Simulation summary

CsRbO in F-43m, -1.5% biaxial strain in the (001) plane / r²SCAN / mean electron effective mass: 0.36 m_e
BeAu4S6 in R-3m / GGA-PBE / volume: 23.5 Å³/atom
cubic perovskite BaTiO<sub>3</sub> / LDA (remark: doubtful: it includes the strain energy of another functional's geometry) / energy relative to the Pm structure: 1.66 meV/atom
tetragonal GeO<sub>2</sub>, +1% biaxial strain in the (001) plane, other dimensions held / PBE+D3(BJ)-ATM / calculated smallest direct gap: 1.201 eV; vs measured: unstrained GeO2 (rutile, P42/mnm): band gap 4.68 eV (10 K, optical absorption)
InGa<sub>2</sub>AlO<sub>6</sub> in R3 / LDA (remark: doubtful: it includes the strain energy of another functional's geometry) / formation energy: -2.33 eV/atom
SrCdF<sub>4</sub> in R-3m / GGA-PBE / volume: 15.2 Å³/atom
VCl3, sheet / LDA+U (remark: not the ground state) / largest spin moment on one atom: 1.913 μB
cubic spinel CdIn<sub>2</sub>O<sub>4</sub> / WC / calculated smallest direct gap: 0.855 eV
Ta<sub>3</sub>Hf<sub>3</sub>C<sub>2</sub>N in P3 / GGA-PBEsol / volume: 14.4 Å³/atom
In<sub>2</sub>AlP<sub>2</sub>As in P3m1 / GFN1-xTB (tight binding) / bulk modulus: 64 GPa
CaV9Rh in P63/mmc / GGA-PBE / lattice constant a: 6.847 Å / lattice constant c: 8.856 Å
TiO2 in P6422, -3% biaxial strain in the (0001) plane / GGA-PBEsol / strain normal to the (0001) plane: 3.869 %